Simulation summary

Sn4GeSe10 in P-3m1
functional: HSE06+D3(BJ)
calculated maximum gap around the Fermi energy: 0.754 eV
calculated electronic gap between occupied and empty levels: 0.754 eV

In5Ga3Te2Se6 in P3m1, As substituting for Te (next to 3 In), 1 in 6
functional: HSE06+D3(BJ)
calculated maximum gap around the Fermi energy: 0.729 eV
calculated electronic gap between occupied and empty levels: 0.000 eV

F$_2$Ra$_2$Te in I4/mmm, arsenic substituting for tellurium, 1 in 5
functional: HSEsol
remark: doubtful: the run may have ended in a false, metastable or unconverged electronic or spin state
calculated maximum gap around the Fermi energy: 2.328 eV

Ba2ZrSnO6 in Fm-3m, Pb substituting for Sn, 1 in 4
functional: r2SCAN+rVV10
calculated maximum gap around the Fermi energy: 3.161 eV
calculated electronic gap between occupied and empty levels: 3.161 eV
measured: undoped BaZr0.5Sn0.5O3 (alloy, Pm-3m): band gap = 4.2 eV (UV-vis diffuse reflectance at room temperature)

Hg$_3$STe$_2$ in C2
functional: HSE06
calculated maximum gap around the Fermi energy: 1.575 eV
calculated electronic gap between occupied and empty levels: 1.575 eV

CaF$_2$ in Fm$\bar{3}$m, tungsten substituting for calcium, 1 in 8
functional: r2SCAN
calculated maximum gap around the Fermi energy: 4.412 eV
calculated electronic gap between occupied and empty levels: 0.705 eV
measured: undoped CaF2 (fluorite, Fm-3m): band gap = 12.0 eV

TiGeO4 in Pmc21, Se substituting for O (next to 2 Ge and 1 Ti), 1 in 16
functional: r2SCAN50
calculated maximum gap around the Fermi energy: 6.740 eV
calculated electronic gap between occupied and empty levels: 6.740 eV

Al$_6$AsNP$_4$ in Pm, antimony substituting for phosphorus (site 4 of 4), 1 in 8
functional: HSE06
calculated maximum gap around the Fermi energy: 0.379 eV
calculated electronic gap between occupied and empty levels: 0.379 eV

Ge$_2$O$_8$ScTa in I$\bar{4}$
functional: SOGGA
calculated maximum gap around the Fermi energy: 3.540 eV
calculated electronic gap between occupied and empty levels: 3.540 eV

Ba$_2$InO$_6$Os in Fm$\bar{3}$m, neutral antisite barium on the indium sublattice, 40-atom cell
functional: GAM
remark: not the ground state
calculated maximum gap around the Fermi energy: 0.221 eV
calculated electronic gap between occupied and empty levels: 0.000 eV

SSe$_5$Zn$_6$ in R3
functional: DD-RSH-CAM
calculated maximum gap around the Fermi energy: 3.198 eV
calculated electronic gap between occupied and empty levels: 3.198 eV

ordered Ga$_{0.5}$Al$_{0.5}$P$_{0.75}$As$_{0.25}$ in C2, neutral antisite phosphorus on the arsenic sublattice, 32-atom cell
functional: PBEsol
calculated maximum gap around the Fermi energy: 1.332 eV
calculated electronic gap between occupied and empty levels: 1.332 eV